First-principles data

ordered Pd2Ge0.5Sn0.5 (space group P-6m2) (pressure: 7.5 GPa) was studied in LAK, where its volume equals 16.1 Å³ per atom.
Within PBEsol, H3LuO3 (space group P63) (+1.5% isotropic strain within the (11-20) plane) is found to have a volume of 8.1 Å³ per atom.
YSc3O6 (space group R3) (+3% biaxial strain in the (11-20) plane) was studied in PBE, where its volume equals 12.9 Å³ per atom.
Within PBE, In2N4ScY (space group Fmmm) (ε_[010] = +1.5%, uniaxial) is found to have a volume of 13.2 Å³ per atom.
Within MACE-MPA-0 (machine-learned potential), Cu3Fe3Sn2 (space group P-6m2) is found to have a volume of 14.3 Å³ per atom.
B20 nickel monosilicide (space group P213) (ε_[111] = -1.5%, uniaxial) was studied in MACE-MPA-0 (machine-learned potential), where its volume equals 11.2 Å³ per atom. Experiment gives unstrained NiSi (Pnma) a volume of 12.09 Å³/atom (diffraction).
ordered Pd2Ge0.5Si0.5 (space group P-6) (-2.25% isotropic strain within the (0001) plane) was studied in MACE-MPA-0 (machine-learned potential), where its volume equals 14.8 Å³ per atom.
Within PET-MAD-S 1.6 (machine-learned potential), Cu2Pt (space group P-3m1) (+1.5% isotropic strain within the (0001) plane) is found to have a volume of 13.3 Å³ per atom.
nordenskiöldine (B2CaO6Sn) was studied in PBE, where its volume equals 11.4 Å³ per atom. Experimentally, it has a volume of 10.96 Å³/atom (diffraction).
Within CHGNet 0.3.0 (machine-learned potential), FeS8Ti4 (space group C2/m) (pressure: 10 GPa) is found to have a volume of 15.3 Å³ per atom. As measured, FeS8Ti4 (C2/m) at ambient pressure has a volume of 17.82 Å³/atom (diffraction).
BiBr4Cu (space group Cmmm) was studied in r2SCAN, where its volume equals 30.0 Å³ per atom.
ordered Hf0.5Zr0.5S2 (space group P21/m) was studied in vdW-DF-cx, where its volume equals 19.7 Å³ per atom.
FeMn (space group Pm-3m) (ε_[111] = +3%, uniaxial) was studied in MEAM (force field), where its volume equals 12.2 Å³ per atom.
Within PBE+D3(BJ), MoSTe (space group P3m1) (-0.5% isotropic strain within the (0001) plane) is found to have a volume of 20.3 Å³ per atom.
Within PBE+U, AgBiMn2O6 (space group Cmmm) is found to have a volume of 11.4 Å³ per atom.
Ba2LaO6Ru (space group R-3) (pressure: 2.5 GPa) was studied in PET-OMat-S+D3(BJ) (machine-learned potential), where its volume equals 15.5 Å³ per atom. When Ba2LaO6Ru (P-1) at ambient pressure is measured, the volume is 15.59 Å³/atom (diffraction).